Ca<sub>5</sub>La<sub>2</sub>Ti<sub>8</sub>O<sub>24</sub> [No. 6]
functional: PBE0
calculated band gap E<sub>g</sub>: 4.59 eV

CaMg<sub>8</sub>Hg<sub>22</sub>RuSe<sub>32</sub> [No. 111]
functional: r2SCAN+rVV10
calculated band gap E<sub>g</sub>: 0.07 eV

AlO(OH) (aluminium oxyhydroxide) [No. 8]
functional: HSE06
calculated band gap E<sub>g</sub>: 5.27 eV

Hf<sub>3</sub>Zr<sub>2</sub>Hg<sub>4</sub>C<sub>4</sub> [No. 166]
functional: r2SCAN
calculated band gap E<sub>g</sub>: 0.00 eV

Be2TeSe [Pna21]
functional: HSE06
calculated band gap E<sub>g</sub>: 3.43 eV

Ag10Ru(PO4)4F [C2]
functional: r2SCAN
calculated band gap E<sub>g</sub>: 0.64 eV

Li3CuHgZnSnSiS8 [P2]
functional: DD-r2SCANH with spin-orbit coupling
calculated band gap E<sub>g</sub>: 2.86 eV

Sr3BeO4 [Pnma]
functional: r2SCAN+rVV10
calculated band gap E<sub>g</sub>: 4.00 eV

ZnPt<sub>3</sub>O<sub>7</sub> [No. 148]
functional: r2SCAN
calculated band gap E<sub>g</sub>: 1.78 eV

wurtzite-derived beta-copper gallium oxide, nonmagnetic calculation
functional: HSE06
calculated band gap E<sub>g</sub>: 1.14 eV
measured: CuGaO2 (Pna21): band gap = 1.47 eV (powder, diffuse reflectance absorption edge)

GeAs [I4mm]
functional: r2SCAN
calculated band gap E<sub>g</sub>: 0.00 eV
measured: GeAs (monoclinic layered, C2/m): band gap = 0.8 eV (single crystal, 77 K, scanning tunnelling spectroscopy)

KAl11O16(OH)2 [R-3m]
functional: HSE06
calculated band gap E<sub>g</sub>: 6.39 eV